{"formula": "N5Ti4", "sg": "I4/m", "xc": "a learned potential, on a structure that the potential relaxed and DFT didn't", "V_MLIP (MLIP-relaxed geometry, not DFT-relaxed) [Å³/atom]": 10.06, "energy of formation ΔE_f from a machine-learned interatomic potential at the geometry optimized with that potential rather than DFT [eV per atom]": -1.518, "MLIP energy above competing phases (MLIP-relaxed structure, no DFT relaxation) [meV atom⁻¹]": 87}
{"formula": "Sc2GeO5", "sg": "P21/m", "measured": "Sc2GeO5 (C2/c): volume 12.69 Å³/atom (diffraction)", "xc": "a learned potential, on a structure that the potential relaxed and DFT didn't", "V_MLIP (MLIP-relaxed geometry, not DFT-relaxed) [Å³/atom]": 12.78, "energy of formation ΔE_f from a machine-learned interatomic potential at the geometry optimized with that potential rather than DFT [eV per atom]": -3.204, "MLIP energy above competing phases (MLIP-relaxed structure, no DFT relaxation) [meV atom⁻¹]": 59}
{"formula": "RbPtGa4Sn2", "sg": "P4/mmm", "xc": "a learned potential, on a structure that the potential relaxed and DFT didn't", "V_MLIP (MLIP-relaxed geometry, not DFT-relaxed) [Å³/atom]": 22.44, "energy of formation ΔE_f from a machine-learned interatomic potential at the geometry optimized with that potential rather than DFT [eV per atom]": -0.283, "MLIP energy above competing phases (MLIP-relaxed structure, no DFT relaxation) [meV atom⁻¹]": 75}
{"formula": "LiPd2Zr2", "sg": "I4/mmm", "xc": "a learned potential, on a structure that the potential relaxed and DFT didn't", "V_MLIP (MLIP-relaxed geometry, not DFT-relaxed) [Å³/atom]": 17.18, "energy of formation ΔE_f from a machine-learned interatomic potential at the geometry optimized with that potential rather than DFT [eV per atom]": -0.546, "MLIP energy above competing phases (MLIP-relaxed structure, no DFT relaxation) [meV atom⁻¹]": 4}
{"formula": "Ba3F12Tl2", "sg": "R-3m", "xc": "a learned potential, on a structure that the potential relaxed and DFT didn't", "V_MLIP (MLIP-relaxed geometry, not DFT-relaxed) [Å³/atom]": 16.07, "energy of formation ΔE_f from a machine-learned interatomic potential at the geometry optimized with that potential rather than DFT [eV per atom]": -3.104, "MLIP energy above competing phases (MLIP-relaxed structure, no DFT relaxation) [meV atom⁻¹]": 63}
{"formula": "tantalum digermanide", "sg": "Cmcm", "measured": "TaGe2 (P6222): volume 15.79 Å³/atom (diffraction)", "xc": "a learned potential, on a structure that the potential relaxed and DFT didn't", "V_MLIP (MLIP-relaxed geometry, not DFT-relaxed) [Å³/atom]": 16.47, "energy of formation ΔE_f from a machine-learned interatomic potential at the geometry optimized with that potential rather than DFT [eV per atom]": -0.062, "MLIP energy above competing phases (MLIP-relaxed structure, no DFT relaxation) [meV atom⁻¹]": 220}
{"formula": "LiLu2Pd", "sg": "P4/nmm", "xc": "a learned potential, on a structure that the potential relaxed and DFT didn't", "V_MLIP (MLIP-relaxed geometry, not DFT-relaxed) [Å³/atom]": 22.31, "energy of formation ΔE_f from a machine-learned interatomic potential at the geometry optimized with that potential rather than DFT [eV per atom]": -0.419, "MLIP energy above competing phases (MLIP-relaxed structure, no DFT relaxation) [meV atom⁻¹]": 80}
{"formula": "BiCTi2", "sg": "C2/m", "xc": "a learned potential, on a structure that the potential relaxed and DFT didn't", "V_MLIP (MLIP-relaxed geometry, not DFT-relaxed) [Å³/atom]": 17.22, "energy of formation ΔE_f from a machine-learned interatomic potential at the geometry optimized with that potential rather than DFT [eV per atom]": -0.591, "MLIP energy above competing phases (MLIP-relaxed structure, no DFT relaxation) [meV atom⁻¹]": 20}
{"formula": "Cs7KO34Sc20", "sg": "P2/m", "xc": "a learned potential, on a structure that the potential relaxed and DFT didn't", "V_MLIP (MLIP-relaxed geometry, not DFT-relaxed) [Å³/atom]": 16.03, "energy of formation ΔE_f from a machine-learned interatomic potential at the geometry optimized with that potential rather than DFT [eV per atom]": -3.390, "MLIP energy above competing phases (MLIP-relaxed structure, no DFT relaxation) [meV atom⁻¹]": 97}
{"formula": "B5C2K2N3Na2", "sg": "C2", "xc": "a learned potential, on a structure that the potential relaxed and DFT didn't", "V_MLIP (MLIP-relaxed geometry, not DFT-relaxed) [Å³/atom]": 17.41, "energy of formation ΔE_f from a machine-learned interatomic potential at the geometry optimized with that potential rather than DFT [eV per atom]": -0.619, "MLIP energy above competing phases (MLIP-relaxed structure, no DFT relaxation) [meV atom⁻¹]": 58}
{"formula": "As2MnRbZn", "sg": "I-4m2", "xc": "a learned potential, on a structure that the potential relaxed and DFT didn't", "V_MLIP (MLIP-relaxed geometry, not DFT-relaxed) [Å³/atom]": 24.03, "energy of formation ΔE_f from a machine-learned interatomic potential at the geometry optimized with that potential rather than DFT [eV per atom]": -0.472, "MLIP energy above competing phases (MLIP-relaxed structure, no DFT relaxation) [meV atom⁻¹]": -9}
{"formula": "GaI3V", "sg": "R-3", "xc": "a learned potential, on a structure that the potential relaxed and DFT didn't", "V_MLIP (MLIP-relaxed geometry, not DFT-relaxed) [Å³/atom]": 34.42, "energy of formation ΔE_f from a machine-learned interatomic potential at the geometry optimized with that potential rather than DFT [eV per atom]": -0.533, "MLIP energy above competing phases (MLIP-relaxed structure, no DFT relaxation) [meV atom⁻¹]": 91}
{"formula": "GeRe", "sg": "P213", "xc": "a learned potential, on a structure that the potential relaxed and DFT didn't", "V_MLIP (MLIP-relaxed geometry, not DFT-relaxed) [Å³/atom]": 14.61, "energy of formation ΔE_f from a machine-learned interatomic potential at the geometry optimized with that potential rather than DFT [eV per atom]": 0.095, "MLIP energy above competing phases (MLIP-relaxed structure, no DFT relaxation) [meV atom⁻¹]": 112}
{"formula": "Bi4Rh4Sb3Te", "sg": "P1", "xc": "a learned potential, on a structure that the potential relaxed and DFT didn't", "V_MLIP (MLIP-relaxed geometry, not DFT-relaxed) [Å³/atom]": 22.99, "energy of formation ΔE_f from a machine-learned interatomic potential at the geometry optimized with that potential rather than DFT [eV per atom]": -0.363, "MLIP energy above competing phases (MLIP-relaxed structure, no DFT relaxation) [meV atom⁻¹]": 31}
{"formula": "Nb5Te2Ti", "sg": "P-4m2", "xc": "a learned potential, on a structure that the potential relaxed and DFT didn't", "V_MLIP (MLIP-relaxed geometry, not DFT-relaxed) [Å³/atom]": 17.82, "energy of formation ΔE_f from a machine-learned interatomic potential at the geometry optimized with that potential rather than DFT [eV per atom]": -0.269, "MLIP energy above competing phases (MLIP-relaxed structure, no DFT relaxation) [meV atom⁻¹]": 77}
{"formula": "KN5Sc2Ta2", "sg": "R-3m", "xc": "a learned potential, on a structure that the potential relaxed and DFT didn't", "V_MLIP (MLIP-relaxed geometry, not DFT-relaxed) [Å³/atom]": 11.85, "energy of formation ΔE_f from a machine-learned interatomic potential at the geometry optimized with that potential rather than DFT [eV per atom]": -1.407, "MLIP energy above competing phases (MLIP-relaxed structure, no DFT relaxation) [meV atom⁻¹]": 113}
{"formula": "MgNiO3", "sg": "R-3", "xc": "a learned potential, on a structure that the potential relaxed and DFT didn't", "V_MLIP (MLIP-relaxed geometry, not DFT-relaxed) [Å³/atom]": 9.26, "energy of formation ΔE_f from a machine-learned interatomic potential at the geometry optimized with that potential rather than DFT [eV per atom]": -1.735, "MLIP energy above competing phases (MLIP-relaxed structure, no DFT relaxation) [meV atom⁻¹]": 47}
{"formula": "Ge2HfNaOTaV2", "sg": "P4/nmm", "xc": "a learned potential, on a structure that the potential relaxed and DFT didn't", "V_MLIP (MLIP-relaxed geometry, not DFT-relaxed) [Å³/atom]": 15.61, "energy of formation ΔE_f from a machine-learned interatomic potential at the geometry optimized with that potential rather than DFT [eV per atom]": -0.979, "MLIP energy above competing phases (MLIP-relaxed structure, no DFT relaxation) [meV atom⁻¹]": 140}
{"formula": "GaInPd2", "sg": "P4/mmm", "xc": "a learned potential, on a structure that the potential relaxed and DFT didn't", "V_MLIP (MLIP-relaxed geometry, not DFT-relaxed) [Å³/atom]": 15.60, "energy of formation ΔE_f from a machine-learned interatomic potential at the geometry optimized with that potential rather than DFT [eV per atom]": -0.650, "MLIP energy above competing phases (MLIP-relaxed structure, no DFT relaxation) [meV atom⁻¹]": 42}
{"formula": "Ge4O14Sr3Zn3", "sg": "P1", "xc": "a learned potential, on a structure that the potential relaxed and DFT didn't", "V_MLIP (MLIP-relaxed geometry, not DFT-relaxed) [Å³/atom]": 14.21, "energy of formation ΔE_f from a machine-learned interatomic potential at the geometry optimized with that potential rather than DFT [eV per atom]": -2.352, "MLIP energy above competing phases (MLIP-relaxed structure, no DFT relaxation) [meV atom⁻¹]": 46}
{"formula": "La16PrRh15In7C", "sg": "Cm", "xc": "a learned potential, on a structure that the potential relaxed and DFT didn't", "V_MLIP (MLIP-relaxed geometry, not DFT-relaxed) [Å³/atom]": 23.01, "energy of formation ΔE_f from a machine-learned interatomic potential at the geometry optimized with that potential rather than DFT [eV per atom]": -0.647, "MLIP energy above competing phases (MLIP-relaxed structure, no DFT relaxation) [meV atom⁻¹]": 74}
{"formula": "dititanium oxide", "sg": "R-3", "xc": "a learned potential, on a structure that the potential relaxed and DFT didn't", "V_MLIP (MLIP-relaxed geometry, not DFT-relaxed) [Å³/atom]": 12.82, "energy of formation ΔE_f from a machine-learned interatomic potential at the geometry optimized with that potential rather than DFT [eV per atom]": -1.807, "MLIP energy above competing phases (MLIP-relaxed structure, no DFT relaxation) [meV atom⁻¹]": 148}
{"formula": "titanium diboride", "sg": "P6/mmm", "measured": "volume 8.55 Å³/atom (diffraction), formation enthalpy -77.4 kcal/mol (298 K, oxygen bomb calorimetry)", "xc": "a learned potential, on a structure that the potential relaxed and DFT didn't", "V_MLIP (MLIP-relaxed geometry, not DFT-relaxed) [Å³/atom]": 8.45, "energy of formation ΔE_f from a machine-learned interatomic potential at the geometry optimized with that potential rather than DFT [eV per atom]": -1.050, "MLIP energy above competing phases (MLIP-relaxed structure, no DFT relaxation) [meV atom⁻¹]": -249}
{"formula": "Al5BaCu6", "sg": "I-42d", "xc": "a learned potential, on a structure that the potential relaxed and DFT didn't", "V_MLIP (MLIP-relaxed geometry, not DFT-relaxed) [Å³/atom]": 15.59, "energy of formation ΔE_f from a machine-learned interatomic potential at the geometry optimized with that potential rather than DFT [eV per atom]": -0.249, "MLIP energy above competing phases (MLIP-relaxed structure, no DFT relaxation) [meV atom⁻¹]": 9}
{"formula": "ISc8Te7", "sg": "P-6m2", "xc": "a learned potential, on a structure that the potential relaxed and DFT didn't", "V_MLIP (MLIP-relaxed geometry, not DFT-relaxed) [Å³/atom]": 24.91, "energy of formation ΔE_f from a machine-learned interatomic potential at the geometry optimized with that potential rather than DFT [eV per atom]": -1.216, "MLIP energy above competing phases (MLIP-relaxed structure, no DFT relaxation) [meV atom⁻¹]": 57}
{"formula": "Ag3Se9Ta4", "sg": "R3m", "xc": "a learned potential, on a structure that the potential relaxed and DFT didn't", "V_MLIP (MLIP-relaxed geometry, not DFT-relaxed) [Å³/atom]": 21.43, "energy of formation ΔE_f from a machine-learned interatomic potential at the geometry optimized with that potential rather than DFT [eV per atom]": -0.634, "MLIP energy above competing phases (MLIP-relaxed structure, no DFT relaxation) [meV atom⁻¹]": 104}
{"formula": "AuMo2N3", "sg": "P-6m2", "xc": "a learned potential, on a structure that the potential relaxed and DFT didn't", "V_MLIP (MLIP-relaxed geometry, not DFT-relaxed) [Å³/atom]": 11.05, "energy of formation ΔE_f from a machine-learned interatomic potential at the geometry optimized with that potential rather than DFT [eV per atom]": -0.217, "MLIP energy above competing phases (MLIP-relaxed structure, no DFT relaxation) [meV atom⁻¹]": 119}
{"formula": "AsMoNa", "sg": "P21/m", "xc": "a learned potential, on a structure that the potential relaxed and DFT didn't", "V_MLIP (MLIP-relaxed geometry, not DFT-relaxed) [Å³/atom]": 20.47, "energy of formation ΔE_f from a machine-learned interatomic potential at the geometry optimized with that potential rather than DFT [eV per atom]": -0.325, "MLIP energy above competing phases (MLIP-relaxed structure, no DFT relaxation) [meV atom⁻¹]": 61}
{"formula": "Hf2TaOs4In", "sg": "P4/mmm", "xc": "a learned potential, on a structure that the potential relaxed and DFT didn't", "V_MLIP (MLIP-relaxed geometry, not DFT-relaxed) [Å³/atom]": 16.53, "energy of formation ΔE_f from a machine-learned interatomic potential at the geometry optimized with that potential rather than DFT [eV per atom]": -0.406, "MLIP energy above competing phases (MLIP-relaxed structure, no DFT relaxation) [meV atom⁻¹]": 45}
{"formula": "Cd16OTe31Zn16", "sg": "Cmm2", "xc": "a learned potential, on a structure that the potential relaxed and DFT didn't", "V_MLIP (MLIP-relaxed geometry, not DFT-relaxed) [Å³/atom]": 30.19, "energy of formation ΔE_f from a machine-learned interatomic potential at the geometry optimized with that potential rather than DFT [eV per atom]": -0.559, "MLIP energy above competing phases (MLIP-relaxed structure, no DFT relaxation) [meV atom⁻¹]": 36}
{"formula": "Al18Ba5CuPt", "sg": "I-4", "xc": "a learned potential, on a structure that the potential relaxed and DFT didn't", "V_MLIP (MLIP-relaxed geometry, not DFT-relaxed) [Å³/atom]": 22.50, "energy of formation ΔE_f from a machine-learned interatomic potential at the geometry optimized with that potential rather than DFT [eV per atom]": -0.341, "MLIP energy above competing phases (MLIP-relaxed structure, no DFT relaxation) [meV atom⁻¹]": 46}
{"formula": "Y4Si3", "sg": "I-43d", "xc": "a learned potential, on a structure that the potential relaxed and DFT didn't", "V_MLIP (MLIP-relaxed geometry, not DFT-relaxed) [Å³/atom]": 23.79, "energy of formation ΔE_f from a machine-learned interatomic potential at the geometry optimized with that potential rather than DFT [eV per atom]": -0.811, "MLIP energy above competing phases (MLIP-relaxed structure, no DFT relaxation) [meV atom⁻¹]": 23}